First-principles data

## Cu7Ag3 (P4/mmm, No. 123)
EAM (force field) results
remark: doubtful: it relaxed to a cell whose proportions differ from the given one's by over 8%; without LO-TO splitting
highest optical phonon frequency at Γ: 250 cm-1

## Ir5Zn3Cr (Imm2, No. 44)
DFT-PBEsol results
net magnetic moment μ: 0.08 μB per atom

## Ag8Al (I4/mmm), (100) surface, 8.5 Å film
DFT-r2SCAN results
surface energy γ: 1.08 J m-2

## SnIn2O5(001) surface (Cmcm, No. 63), slab thickness = 15.7 Å
MACE-MPA-0+D3(BJ) (machine-learned potential) results
surface energy γ: 1.26 J m-2

## FeF2 (C2/m, No. 12)
WC results
remark: not the ground state
density of states N(E) averaged over approximately E_F ± 0.2 eV: 0.529 states/eV per atom
electron spin polarization in an energy window around E_F: -100 %
largest local spin magnetic moment μ_spin: 3.661 μB
experimental value: FeF2 (rutile, P42/mnm): ordered moment = 3.93 μB (single crystal, for Fe, high-energy nonresonant magnetic x-ray diffraction)

## InSc7 (Fm-3m, No. 225), substitutional Lu impurity at the Sc site (Lu_{Sc}) (next to 2 In and 10 Sc), site fraction 1/28
DFT-r2SCAN results
unit cell dimension a: 9.201 angstrom
mean dopant–neighbour distance over the 12 closest atoms: 3.273 angstrom
change in cell volume per atom: 0.540 %

## As2S5 (C2/c, No. 15)
rVV10 results
formation energy: -0.16 eV atom⁻¹
experimental value: As2S5 (phase not stated): formation enthalpy = -35 kcal/mol, or -0.217 eV/atom (298 K)

## Zn5Sc6Si(010) surface (Cmmm, No. 65), slab thickness = 14.0 Å
DFT-PBEsol results
workfunction: 3.93 eV

## ordered W0.5Mo0.5(010) surface (Cmme, No. 67), slab thickness = 6.7 Å
DFT-r2SCAN results
density of states N(E) averaged over approximately E_F ± 0.2 eV: 0.848 states/eV per atom

## Ta2NiS6, neutral S-site vacancy (V_{S}) (next to 1 Ni and 2 Ta) in a sheet, supercell of 27 atoms
DFT-r2SCAN results
density of states N(E) averaged over approximately E_F ± 0.4 eV: 0.225 states/eV per atom

## Zn2PtTa (P4mm, No. 99), substitutional W impurity at the Ta site (W_{Ta}), site fraction 1/8
HSE03 results
density of states N(E) averaged over approximately E_F ± 0.4 eV: 0.257 states/eV per atom

## AgAu (Pmma, No. 51)
DFT-r2SCAN results
density of states N(E) averaged over approximately E_F ± 0.2 eV: 0.261 states/eV per atom
average band velocity magnitude at E_F: 12.63 10⁵ m/s